First-principles data

Q: What does LDA give for La2CoSnO6 (Fm-3m) (external pressure of 2.5 GPa)?
A: The density of states within about 0.2 eV of the Fermi level is 0.155 states/eV per atom and the largest spin moment on one atom is 0.000 μB.

Q: What does GGA-PBEsol give for Sn (Imma) ((001) plane strained biaxially by -3%)?
A: The volume is 25.6 Å³ per atom.
In experiments on unstrained Sn (I41/amd), the volume is 27.06 Å³/atom (298 K, diffraction).

Task: estimate the GGA-PBE result for Li4Ti2SiGeO10 (P-4m2) (+1.2% biaxial strain in the (001) plane).
Answer: calculated smallest direct gap 3.728 eV

Q: What does GGA-PBE give for SrPd2As2 (I4/mmm) (at 8 GPa)?
A: The volume is 18.9 Å³ per atom.

Q: What does rev-vdW-DF2 give for WTiMo2Te8 (Pmm2) (-0.75% [100] uniaxial strain)?
A: The volume is 25.5 Å³ per atom.

Q: What does GGA-PBE give for Ba3Ti2ZrO9 (Cmmm) ((001) plane strained biaxially by -1.6%) (remark: doubtful)?
A: The hole mass (harmonic mean over directions) is 1.243 m_e.

Q: What does TPSS give for Y2GaN3 (Cm)?
A: The electron effective mass is 0.24 electron masses.

Q: What does GGA-PBE give for TiNbGe2Si2 (F222) (+1% [010] uniaxial strain)?
A: The density of states within about 0.2 eV of the Fermi level is 0.302 states/eV per atom, the energy relative to the unstrained cell is 1.267 meV/atom and the uniaxial stress, positive in tension is 2.486 GPa.

Task: estimate the GGA-PBE result for TiNbAlC (P-3m1) (-0.75% biaxial strain in the (0001) plane).
Answer: volume 14.2 Å³ per atom

Task: estimate the r²SCAN result for ordered Mg0.5Zn0.5O (C2/m) (using the MgMnO2 cell parameters).
Answer: mean distance to the nearest neighbour 2.140 Å and mean distance from the Zn site to its 6 nearest neighbours 2.179 Å

Q: What does MACE-MPA-0 (machine-learned potential) give for ordered In0.5Ga0.5P (Cm)?
A: The volume is 23.8 Å³ per atom.

Q: What does r²SCAN give for InAlPAs (Pmm2)?
A: The calculated band gap is 1.39 eV.

Q: What does HSE06@PBE give for ordered WS1.25Se0.75 (P3m1)?
A: The calculated smallest direct gap is 1.746 eV.

Q: What does GGA-PBEsol give for CdHgTe2 (R3m) (+4.5% uniaxial strain along [0001])?
A: The volume is 34.9 Å³ per atom.

Q: What does GGA-PBEsol give for zinc-blende GaN (F-43m)?
A: The calculated band gap is 1.74 eV.
Experiment gives GaN (F-43m) a band gap of 3.23 eV (cubic, 300 K).

Task: estimate the rev-vdW-DF2 result for W2V2S5Te3 (Cm) (-2.4% biaxial strain in the (100) plane).
Answer: calculated band gap 0.00 eV